| Crystal | Symmetry | Case | Functional | Result | measured |
|---|---|---|---|---|---|
| GeH3Cl | Cmc21 | at 3 GPa | DD-r2SCANH | calculated smallest direct gap 7.404 eV | - |
| cubic SnHg3S4 | P-43m | +2% biaxial strain in the (001) plane, other dimensions held | hybrid DFT (HSE06) | calculated smallest direct gap 1.637 eV; energy relative to the unstrained cell 7.297 meV/atom; mean in-plane stress, positive in tension 2.015 GPa | - |
| ZnSnO3 | Amm2 | - | GW (G₀W₀@HSE06) | calculated smallest direct gap 2.881 eV | ZnSnO3 (R-3): band gap = 3.7 eV (powder, optical absorption) |
| monoclinic C4H4N8 | P21/c | at 0.5 GPa | DD-RSH-CAM | calculated smallest direct gap 5.133 eV | - |
| Sc6AsN5 | P31m | - | hybrid DFT (HSE06) | calculated smallest direct gap 2.764 eV; hole mass (harmonic mean over directions) 0.812 m_e | - |
| tetragonal ordered In0.25Ga0.5Al0.25P | P-42m | - | hybrid DFT (HSE06) | calculated smallest direct gap 2.286 eV; shear modulus (Hill average) 48.92 GPa; Young's modulus (Hill average) 122.7 GPa; elastic constant C11 127.1 GPa; elastic constant C12 60.26 GPa; elastic constant C13 60.63 GPa | - |
| C28H16S2 | P21/c | at 1.5 GPa | HSE06+D3(BJ) | calculated smallest direct gap 2.754 eV | - |
| monoclinic YSc4InN6 | P2/m | on the lattice of YSc4GaN6 | hybrid DFT (HSE06) | calculated smallest direct gap 1.511 eV | - |